DFT results

Experimentally, CuInTe2 (I-42d) has a band gap of 0.95 eV. Calculations on CuInTe2 (Pmc21) with r2SCAN+rVV10 yield a theoretical smallest direct gap of 0.39 eV.
Calculations on B2FeNaO6 (C2/c) with HSE06 yield a theoretical smallest direct gap of 1.92 eV.
With HSE06, we obtain for cation-ordered rock-salt Li3NbO4 a theoretical smallest direct gap of 5.51 eV.
With HSE06, we obtain for Cs2HgS (Fm-3m) a theoretical smallest direct gap of 2.69 eV and a theoretical band gap with SOC of 2.37 eV.
Calculations on BiNi2AlO6 (R3) with r2SCAN+U+rVV10 yield a theoretical smallest direct gap of 0.82 eV.
Calculations on GeMo2O7 (P2/c) with r2SCAN+rVV10 yield a theoretical smallest direct gap of 1.32 eV.
Calculations on CuMgO6SnV (P2_1/c) with r2SCAN+U yield a theoretical smallest direct gap of 0.77 eV.
Calculations on CdHfLi2MgO5 (Cm) with HSE06 yield a theoretical smallest direct gap of 4.46 eV and a theoretical band gap with SOC of 4.43 eV.
In experiments on In2Se3 (R3m), the band gap is 1.25 eV (alpha (3R), rhombohedral layered, 300 K, scanning tunnelling spectroscopy). Calculations on In2Se3 (R3m) with r2SCAN+rVV10 yield a theoretical smallest direct gap of 1.13 eV.
Calculations on NiO4Sc2 (Fd-3m) with r2SCAN+U yield a theoretical smallest direct gap of 3.15 eV.
With HSE06, we obtain for Cu2O5V (P-1) a theoretical smallest direct gap of 2.15 eV and a crystallographic density D_x of 4.31 g/cm³.
Calculations on Mn3O5Y (P3m1) with HSE06 yield a theoretical smallest direct gap of 1.77 eV.